At the HSE level, K₂SiO₃ (P2₁/c) (remark: it relaxed far from the starting structure) shows a calculated Eg (direct) of 5.40 eV.
At the vdW-DF-cx level, stephanite (Ag₅SbS₄) shows a calculated Eg (direct) of 0.65 eV. In experiments on it, the band gap is 1.62 eV (stephanite, powder, diffuse reflectance spectroscopy).
According to G0W0 from r²SCAN, defect chalcopyrite HgGa₂S₄ (I4̄) (geometry optimized with r2SCAN) has a calculated Eg (direct) of 3.03 eV. In experiments on HgGa2S4 (I-4), the smallest direct gap is 2.84 eV.
At the BLYP level, LaCuOSe (P4/nmm) shows a calculated Eg (direct) of 1.32 eV. As measured, it has a band gap of 2.8 eV (ZrCuSiAs type).
According to LDA, alpha-Bi2O3 (P21/c) has a calculated Eg (direct) of 2.38 eV. Measurements on Bi2O3 (β, tetragonal, P-421c) find a band gap of 2.58 eV.
According to r²SCAN with spin-orbit coupling, BaAl₄Se₇ (Pc) (geometry: r2SCAN-rVV10) has a calculated Eg (direct) of 2.91 eV.
At the vdW-DF-cx level, Ca₄GdO(BO₃)₃ (Cm) shows a calculated Eg (direct) of 3.45 eV.
According to r²SCANh, Cu₃SbSe₃ (Pnma) (geometry optimized with r2SCAN) has a calculated Eg (direct) of 1.45 eV.